DFT results

Q: What does r2SCAN give for Sr2Rh4InAs3 (P-4m2, No. 115)?
A: The cell volume per atom is 19.3 A^3/atom.

Q: What does r2SCAN give for Mn4Cu2Ga3 (P-6m2, No. 187)?
A: The cell volume per atom is 14.0 A^3/atom.

Task: estimate the r2SCAN result for La2Pd3AuGe4 (P-4m2, No. 115).
Answer: cell volume per atom 19.8 A^3/atom

Task: estimate the r2SCAN result for Gd4Zr3O12 (P-1, No. 2).
Answer: cell volume per atom 13.6 A^3/atom

Q: What does r2SCAN give for Ba3PtIn2 (C2/c, No. 15)?
A: The cell volume per atom is 37.4 A^3/atom.

Q: What does r2SCAN give for Au2AgIn (I4/mmm)?
A: The cell volume per atom is 18.4 A^3/atom.

Q: What does r2SCAN+U give for NaCo2CrF8 (Cmmm, No. 65)?
A: The cell volume per atom is 11.9 A^3/atom.

Q: What does r2SCAN+U give for Fr2MoF5 (P4/mmm, No. 123)?
A: The cell volume per atom is 24.4 A^3/atom.

Task: estimate the r2SCAN result for Ti2VPd (P4/mmm, No. 123).
Answer: cell volume per atom 15.4 A^3/atom

Task: estimate the r2SCAN result for IrAgZn2 (P4/mmm, No. 123).
Answer: cell volume per atom 14.3 A^3/atom

Q: What does r2SCAN+U+rVV10 give for Ag5NiBr8 (Immm)?
A: The cell volume per atom is 25.0 A^3/atom.

Task: estimate the r2SCAN+rVV10 result for Ta3Te4S2 (P3m1, No. 156).
Answer: cell volume per atom 25.3 A^3/atom

Task: estimate the r2SCAN result for RuZn3 (Pm-3m).
Answer: cell volume per atom 13.3 A^3/atom
As measured, RuZn3 (I4/mmm) has a volume of 13.80 Å³/atom (293 K, diffraction).

Q: What does r2SCAN give for ScCoCuIn (F-43m)?
A: The cell volume per atom is 16.0 A^3/atom.

Task: estimate the r2SCAN result for Ba3Pd3Sn2 (Pnma, No. 62).
Answer: cell volume per atom 30.1 A^3/atom

Task: estimate the r2SCAN+rVV10 result for FrBiCdCl6 (P312).
Answer: cell volume per atom 36.2 A^3/atom

Q: What does r2SCAN+rVV10 give for KAcZnS3 (P2_1/m, No. 11)?
A: The cell volume per atom is 29.0 A^3/atom.

Task: estimate the r2SCAN result for Ti5AlSn3 (P6_3/mcm, No. 193).
Answer: cell volume per atom 18.2 A^3/atom

Task: estimate the r2SCAN result for Y4Pt9Al24 (P-1, No. 2).
Answer: cell volume per atom 16.9 A^3/atom

Task: estimate the r2SCAN result for Sr3ScSn12 (P4/mmm, No. 123).
Answer: cell volume per atom 27.4 A^3/atom

Q: What does r2SCAN give for Hf2RhPt (Pmc2_1, No. 26)?
A: The cell volume per atom is 18.2 A^3/atom.

Q: What does r2SCAN give for ordered AgIn0.5Ga1.5 (R-3m, No. 166)?
A: The cell volume per atom is 19.0 A^3/atom.

Task: estimate the r2SCAN+rVV10 result for RbSb2 (C2/m, No. 12).
Answer: cell volume per atom 40.0 A^3/atom

Q: What does r2SCAN+rVV10 give for KLiTlBr3 (P2_1/m, No. 11)?
A: The cell volume per atom is 33.9 A^3/atom.